{"compound": "rock-salt HgTe", "space_group": "Fm-3m", "method": "DFT (PBE)", "volume [Å³ per atom]": 27.9, "measured": "HgTe (F-43m): volume 34.01 Å³/atom (diffraction)"}
{"compound": "P-AuBr", "method": "r2SCAN+rVV10", "remark": "without LO-TO splitting", "highest zone-center phonon [cm⁻¹]": 244}